First-principles data

Compound & Symmetry & Case & Functional & Remark & Average volume per atom [Å³/atom] & measured \\
\hline
VAgS3 & No. 161 & - & PBEsol & - & 17.8 & - \\
LiK5Se3 & No. 189 & - & PET-OMat-S (machine-learned potential) & - & 36.4 & - \\
fluorite-type CuAl2 & - & - & EAM (force field) & - & 17.0 & CuAl2 (I4/mcm): volume = 14.96 Å³/atom (diffraction) \\
GdGaBi2 & I-42d & - & PBE+U & - & 28.6 & - \\
Sn2SSe & No. 166 & - & PBE & - & 26.3 & - \\
chromium nitride (CrN) & No. 139 & 10 GPa & MACE-MPA-0 (machine-learned potential) & - & 8.2 & CrN (Fm-3m) at ambient pressure: volume = 8.92 Å³/atom (diffraction) \\
SnSeTe & No. 186 & - & r²SCAN+D3(BJ) & - & 27.7 & - \\
mercury peroxide (HgO2) & No. 205 & - & MACE-MPA-0 (machine-learned potential) & - & 14.9 & HgO2 (Pbca): volume = 14.62 Å³/atom (diffraction) \\
Al2GaPAs2 & No. 156 & uniaxially strained by +0.75% along [0001] & r2SCAN & - & 22.1 & - \\
TeSe3 & P4/mmm & +0.8% uniaxial strain along [001] & PBEsol & - & 24.2 & - \\
VNbTa2O10 & No. 6 & uniaxially strained by +2% along [100] & PBE & - & 14.0 & - \\
IrHfCaSrO6 & No. 82 & uniaxially strained by +2.25% along [100] & MACE-MPA-0 (machine-learned potential) & - & 13.0 & - \\
titanium dioxide(B) & No. 12 & (010) biaxial strain, ε = +2.4% & MACE-MPA-0 (machine-learned potential) & - & 12.6 & unstrained TiO2 (P42/mnm): volume = 10.41 Å³/atom (diffraction) \\
BiSn & No. 119 & - & PET-OMat-S (machine-learned potential) & - & 31.7 & - \\
GaIn3N4 & No. 12 & (001) biaxial strain, ε = +1.6% & GFN1-xTB (tight binding) & - & 13.7 & - \\
Ti3WC4 & Pm-3m & - & PBEsol & - & 9.9 & - \\
TiSnPb2S6 & No. 25 & - & SevenNet-0 (machine-learned potential) & - & 26.1 & - \\
Ga4NiFeLa2 & No. 38 & (001) biaxial strain, ε = +1.2% & PBE & - & 20.7 & - \\
TiWC2 & No. 166 & - & PET-OMat-S (machine-learned potential) & - & 10.3 & - \\
GaMnTe2I & No. 10 & - & PBEsol & doubtful: it relaxed to a cell whose proportions differ from the given one's by over 8% & 28.9 & - \\
alpha-quartz germania & No. 152 & - & SevenNet-l3i5+D3(BJ) (machine-learned potential) & - & 13.8 & volume = 13.53 Å³/atom (diffraction) \\
Cu3PAs & Pmm2 & - & PBEsol & - & 15.8 & - \\
BaCo2As2 & I4/mmm & at 20 GPa & PBEsol & - & 15.9 & - \\
Li4WO4 & I4/m & - & CHGNet 0.3.0 (machine-learned potential) & - & 11.0 & - \\